Ba3Se4I2 in C2/c by r2SCAN+rVV10 => per-atom electron population of the occupied Ba(5p) states 6.0, barium 5p band centre (filled states only, valence band top at zero) -12.61 eV, per-atom electron population of the occupied Se(4p) states 4.8, selenium 4p band centre (filled states only, valence band top at zero) -2.03 eV, per-atom electron population of the occupied I(5p) states 5.7, iodine 5p band centre (filled states only, valence band top at zero) -2.24 eV
C<sub>19</sub>H<sub>16</sub>BrP in P2<sub>1</sub>, monoclinic by r2SCAN+rVV10 => m<sub>e</sub>* along b 0.85 m_e, electron effective mass at 4° from the normal to the ab plane 3.8 m_e, effective electron mass at 4° to the a direction 20 m_e
La3Ir2CuIn3 in P-62m by r2SCAN => Re ε<sub>r</sub> at 633 nm wavelength -4.3, ε″(633 nm) 20
SrPH in R3m, rhombohedral by r2SCAN => convex hull distance ΔE<sub>hull</sub> 0.0 meV/atom, energy of cohesion 3.41 eV atom⁻¹, ρ<sub>calc</sub> 3.16 g/cm³
Co<sub>2</sub>ScSnO<sub>6</sub> in R3, rhombohedral by r2SCAN+U => in-plane electron effective mass m*<sub>ab</sub> 3.8 m_e, m<sub>e</sub>* along c 1.9 m_e
Eu2AgSi3 in Fddd by r2SCAN => L* (CIELAB colour) 71, colour parameter a* -2, b* value -2, CIELAB chroma 3
CaCuAs<sub>2</sub>O<sub>7</sub> in P2<sub>1</sub>/c, monoclinic by r2SCAN => average volume per atom 13 Å3/atom [expt.: volume = 12.97 Å³/atom (diffraction)]
Ba<sub>2</sub>GaBiSb in Pmmn, orthorhombic by r2SCAN+rVV10 => Re ε<sub>r</sub> at 633 nm wavelength 6.7, ε″(633 nm) 10
Ti<sub>3</sub>CrCo<sub>2</sub> in P4/mmm, tetragonal by r2SCAN => V<sub>zz</sub> at the Cr nucleus 3.49 ×10²¹ V/m², η of the EFG at Cr 0.00, abs(C<sub>Q</sub>) for Cr 12.6 MHz, highest-frequency Cr NQR line 6.32 MHz, V<sub>zz</sub> at the Co nucleus -1.58 ×10²¹ V/m², η of the EFG at Co 0.00
SrAl2Ge2 in I4/mmm by r2SCAN => enthalpy of formation -0.4 eV atom⁻¹
La<sub>2</sub>Pd<sub>4</sub>AgZn<sub>3</sub> in P-4m2, tetragonal by r2SCAN => average volume per atom 20 Å3/atom
Ti<sub>3</sub>SiC in Cmcm, orthorhombic by r2SCAN => Ti-3d N(E<sub>F</sub>) per eV per Ti atom 0.89, Si-3p N(E<sub>F</sub>) per eV per Si atom 0.15, C-2p N(E<sub>F</sub>) per eV per C atom 0.059
Ba<sub>4</sub>BiAs<sub>2</sub> in I-42d, tetragonal by r2SCAN+rVV10 => mean net atomic charge of Ba from Bader analysis 1.25 e, mean net atomic charge of Bi from Bader analysis -1.54 e, mean net atomic charge of As from Bader analysis -1.73 e
C<sub>2</sub>H<sub>8</sub>Br<sub>2</sub>Si<sub>2</sub> in Pbca, orthorhombic by HSE06 => calculated VBM–CBM gap 6.0 eV
RbAuBr<sub>6</sub> in P-1, triclinic by r2SCAN+rVV10 => calculated VBM–CBM gap 1.3 eV
RhAsP in P2<sub>1</sub>/c, monoclinic by r2SCAN => G 105 GPa, Young's modulus 260 GPa, Poisson ratio (ν) 0.23, ρ<sub>calc</sub> 7.09 g/cm³, bulk modulus −V(∂P/∂V) 162 GPa, universal anisotropy index A^U 0.51